Ba2Sr2Ca3 (space group P-1), (010) surface, 17.0 Å film; r2SCAN+SOC; density of electronic states g(E) within roughly 0.2 eV on either side of the Fermi level: 1.395 states/eV per atom
(100)-oriented tetragonal AsCaK surface (space group P4/nmm), 5.1 Å slab; TASK (remark: doubtful: the result may have an error that comes from the set-up or the analysis); computed smallest direct gap: 1.809 eV
La7Ir2Te2 (space group Imm2), neutral Te-on-Ir antisite, 33-atom cell; GGA-PBEsol; density of electronic states g(E) within roughly 0.4 eV on either side of the Fermi level: 1.061 states/eV per atom
tetragonal Ni9Sb2Zn (space group P4/mmm), Ga atom occupying a Zn lattice site (GaZn), 1/4 substitution; GGA-PBEsol; substitutional energy: -0.78 eV
Ba2Al (space group P-62m); HSE03; density of electronic states g(E) within roughly 0.2 eV on either side of the Fermi level: 1.081 states/eV per atom
(010)-oriented orthorhombic Ca2SrTe3 surface (space group Immm), 9.6 Å slab; r2SCAN+D3(BJ)-ATM; surface energy: 0.43 J m⁻²
orthorhombic AsCdNa (space group Pnma); r²SCAN; cell volume per atom: 22.7 Å3/atom [observed: volume = 22.71 Å³/atom (diffraction)]
rhombohedral BaMnO3 (space group R3m), neutral vacancy on the O sublattice (VO) (site 1 of 3), 30-atom supercell, referenced to the pure elements; r²SCAN; ΔEf: 3.45 eV
MgY2 (space group P4/mmm), (110) surface, 5.2 Å film; r²SCAN; vacuum work function: 3.15 eV
(311)-oriented cubic NbRh3 surface (space group Pm-3m), 3.5 Å slab; GGA-PBEsol; density of electronic states g(E) within roughly 0.2 eV on either side of the Fermi level: 1.510 states/eV per atom
monoclinic Te3Zr (space group P21/m), I atom occupying a Te lattice site (ITe) (site 1 of 3), 1/24 substitution; r2SCAN+D3(BJ); cell length a: 5.896 Å; lattice parameter b: 3.933 Å; lattice constant c: 10.23 Å; average nearest-neighbor distance at the 4-coordinate dopant site: 3.027 Å; volume change per atom: 0.388 %
monoclinic C4Hf2MoN4Zr5 (space group Cm), two solute atoms far from each other; PET-OMAD-S (machine-learned potential) (remark: doubtful: the cell, or its vacuum, may be too small for this result); pair association energy (negative favors association): 0.579 eV
(10-11)-oriented trigonal BaGa2Ge2 surface (space group P-3m1), 6.7 Å slab; r²SCAN; computed band gap Eg: 0.00 eV
Ca5In4Zn, thin film exposing the (110) face, thickness ≈ 8 Å; GGA-PBEsol; cell length a: 5.340 Å; lattice parameter b: 18.65 Å; mean NN distance: 3.206 Å; vertical height h between the lowest and highest atoms: 5.614 Å
tetragonal AuCuGa2La (space group P4/nmm); HSE; density of electronic states g(E) within roughly 0.2 eV on either side of the Fermi level: 0.473 states/eV per atom
orthorhombic FeGe2MnY (space group F222); DFT-LDA; computed band gap Eg: 0.00 eV